{"compound": "pyrite-type CdO2", "method": "r2SCAN", "enthalpy of formation [eV/atom]": -0.67}
{"compound": "Y2CTe", "space_group": "P63/mmc", "method": "r2SCAN", "net spin moment [μ_B/atom]": 0.00}
{"compound": "Y2MnIr3", "space_group": "#194", "system": "neutral vacant manganese site, in the manganese-rich limit", "method": "r2SCAN", "formation energy [eV]": 2.45}
{"compound": "Ti6Co7Al16 (311) surface", "space_group": "#225", "method": "r2SCAN", "surface formation energy [J/m²]": 2.16}
{"compound": "RbCaSb", "space_group": "P4/nmm", "method": "the study of doping limits (r2SCAN, against HSE06's band edges)", "EC − EF at the n-type doping limit [eV]": -0.533, "p-type Fermi level limit above Ev [eV]": 0.22}
{"compound": "Ti2ZnN", "space_group": "P63/mmc", "method": "r2SCAN", "mean surface energy of the equilibrium morphology [J/m²]": 1.94, "Wulff area fraction of the main facet family [%]": 46.1, "Wulff shape flatness": 1, "degree of elongation of the equilibrium particle shape": 1.15, "ECS sphericity": 0.94, "nanoparticle formation energy (size 5 nm) [eV/atom]": -0.937}
{"compound": "Hf4Al2CN (01-11) surface", "space_group": "#164", "method": "r2SCAN", "surface formation energy [J/m²]": 1.95}
{"compound": "ScTaGe", "space_group": "#129", "method": "r2SCAN", "specific surface energy of the easiest face in its most favourable termination [J/m²]": 1.12, "work function Φ for the most stable facet and termination [eV]": 2.60}
{"compound": "orthorhombic SrSnO3", "space_group": "Pnma", "system": "(120) surface", "method": "r2SCAN+rVV10", "surface formation energy [J/m²]": 1.74}
{"compound": "α-CuV2O6", "space_group": "P-1", "method": "r2SCAN+U+rVV10", "incompressibility [GPa]": 97}
{"compound": "LiMg14AlO16", "space_group": "#47", "method": "r2SCAN", "enthalpy of formation [eV/atom]": -2.95}
{"compound": "DyCoSi2 (101) surface", "space_group": "#63", "system": "spin polarisation off", "method": "r2SCAN", "surface formation energy [J/m²]": 1.70}
{"compound": "FeTeSe", "space_group": "#198", "method": "r2SCAN", "enthalpy of formation [eV/atom]": -0.14}
{"compound": "Gd2BeSi3", "space_group": "#69", "method": "r2SCAN", "volume [Å³ per atom]": 18.3}
{"compound": "CuSn2Sb3", "space_group": "Cc", "method": "r2SCAN+rVV10", "incompressibility [GPa]": 52}
{"compound": "half-Heusler YNiBi (100) surface", "system": "spin polarisation off", "method": "r2SCAN", "E_vac − EF [eV]": 3.41}
{"compound": "ordered Ba0.25Sr0.75TiO3", "space_group": "#123", "system": "neutral vacant oxygen site", "method": "r2SCAN", "M_tot(with vacancy) − M_tot(pristine) [μ_B]": 0.00}
{"compound": "D019 Fe3Ga (10-10) surface", "method": "RPBE", "O adsorption energy (RPBE) [eV]": -0.10, "C adsorption energy (RPBE) [eV]": 1.65, "carbon adsorption energy minus oxygen adsorption energy calculated with the RPBE functional [eV]": 1.749}
{"compound": "CuMg31O32", "space_group": "#123", "method": "r2SCAN", "volume [Å³ per atom]": 9.3}
{"compound": "Zr4MoZn3", "space_group": "#123", "method": "r2SCAN", "specific surface energy of the easiest face in its most favourable termination [J/m²]": 1.34, "work function Φ for the most stable facet and termination [eV]": 3.28}
{"compound": "Sr2Si3", "space_group": "P21/m", "method": "r2SCAN", "net spin moment [μ_B/atom]": 0.00}
{"compound": "TiAuGa2", "space_group": "#123", "method": "r2SCAN", "shear modulus G [GPa]": 51, "Young's modulus (Y) [GPa]": 135}
{"compound": "Ca16OsSi7O32", "space_group": "#8", "method": "r2SCAN", "enthalpy of formation [eV/atom]": -3.17}
{"compound": "monoclinic Li2ZrO3", "space_group": "#15", "method": "HSE06", "calculated direct band gap [eV]": 5.52, "calculated band gap with SOC [eV]": 5.51, "experiment": "smallest direct gap 5.5 eV (powder, UV-vis diffuse reflectance)"}
{"compound": "Pb6(BAs4O16)(AsO4)", "space_group": "#81", "method": "DD-RSH-CAM with spin-orbit coupling", "calculated DD-RSH-CAM direct–fundamental gap difference Eg,dir − Eg [eV]": 0.10}
{"compound": "LiBeAs", "space_group": "#129", "method": "HSE06", "calculated energy gap [eV]": 1.58}
{"compound": "Ba3PdAs2 (301) surface", "space_group": "#62", "method": "r2SCAN+rVV10", "surface formation energy [J/m²]": 0.66}
{"compound": "KAg2PS4", "space_group": "#121", "method": "r2SCAN", "hydrogenic acceptor binding energy [meV]": 111.2, "effective acceptor Bohr radius aA [Å]": 7.2, "hydrogenic donor binding energy [meV]": 47.6, "orbit radius of a donor electron in the hydrogenic model [Å]": 16.4, "static dielectric constant for point-charge screening": 9.3}
{"compound": "Sr4Al6O12Se", "space_group": "I-43m", "system": "(321) surface", "method": "r2SCAN", "remark": "may be polar", "surface formation energy [J/m²]": 1.32}
{"compound": "XA-type Fe2CoSi", "method": "r2SCAN", "incompressibility [GPa]": 218}
{"compound": "CaY2O2 (001) surface", "space_group": "#139", "method": "r2SCAN+rVV10", "surface formation energy [J/m²]": 0.77}
{"compound": "MgP2", "space_group": "P41212", "method": "r2SCAN", "shear modulus G [GPa]": 25, "Young's modulus (Y) [GPa]": 65}